First-principles data

SCAN+rVV10 predicts that intermetallic ZrIn2Al (I4/mmm) has an atomic volume of 20.3 Å³/atom.

r²SCAN-L predicts that InAl2N3 (indium aluminum nitride) (Cmc21) has an atomic volume of 11.9 Å³/atom.

PET-MAD-S 1.6 (machine-learned potential) predicts that low-pressure magnesium boronitride has an atomic volume of 12.4 Å³/atom. When Mg3BN3 (P63/mmc) is measured, the volume is 12.46 Å³/atom (diffraction).

DFT (PBEsol) gives Zn4CdSe4Te (Imm2) an atomic volume of 24.5 Å³/atom.

TM gives intermetallic W3Ta (P4/mmm) an atomic volume of 16.3 Å³/atom.

rVV10 predicts that NiAl2 (P21/m) has an atomic volume of 13.7 Å³/atom.

MACE-MPA-0 (machine-learned potential) predicts that ZnIrF6 (zinc iridium fluoride) (R-3) has an atomic volume of 14.0 Å³/atom.

hybrid DFT (HSE06) predicts that MoPt2Co (P4/mmm) has an atomic volume of 14.5 Å³/atom.

optB88-vdW predicts that Sn2PbZnS2Se2 (P2/m) has an atomic volume of 25.3 Å³/atom.

OFR2 predicts that Mg5ZnO6 (magnesium zinc oxide) (R32) (-0.5% biaxial strain in the (0001) plane) has an atomic volume of 10.9 Å³/atom.

DFT (PBEsol) gives Rb2MnI4 (I4/mmm) (-0.75% biaxial strain in the (001) plane) an atomic volume of 40.5 Å³/atom.

hybrid DFT (HSE06) predicts that intermetallic Rh3CuAl4 (P4/mmm) has an atomic volume of 13.1 Å³/atom.

DFT (r2SCAN) gives In3AlN3Sb (Pmm2) an atomic volume of 18.0 Å³/atom.

rVV10 predicts that Te2O3F2 (P-1) (-1% biaxial strain in the (001) plane) has an atomic volume of 14.3 Å³/atom.

rVV10 gives intermetallic MoMn2Al (Fm-3m) (-4.5% biaxial strain in the (001) plane) an atomic volume of 12.4 Å³/atom.

N12 predicts that epsilon-diindium trisulfide (at 4 GPa) has an atomic volume of 20.7 Å³/atom. In experiments on In2S3 (R-3c) at ambient pressure, the volume is 21.83 Å³/atom (diffraction).